| Formula | Symmetry | Theory | Bulk modulus [GPa] | lab value |
|---|---|---|---|---|
| Hg2SSe | Cc | Stillinger-Weber (force field) | 59 | - |
| Cd5 Hg1 Se8 Zn2 | P3m1, #156 | SevenNet-l3i5+D3(BJ) (machine-learned potential) | 51 | - |
| As2 Ga5 P2 Sb1 | Imm2, #44 | GFN1-xTB (tight binding) | 61 | - |
| B4 Co3 La1 O12 | R32, #155 | SevenNet-0 (machine-learned potential) | 92 | - |
| Ag7 Li1 | Fm$\bar{3}$m, #225 | DFT (PBEsol) | 103 | - |
| Hg6ZnS7 | I-4m2 | MACE-MPA-0 (machine-learned potential) | 50 | - |
| N1 W1 | P6$_{3}$mc, #186 | DFT (PBEsol) | 323 | N1 W1 (P-6m2): bulk modulus = 342 GPa (powder, hydrostatic volume compression) |
| Ag1 F6 In1 K2 | Fm$\bar{3}$m, #225 | PET-OMat-S+D3(BJ) (machine-learned potential) | 46 | - |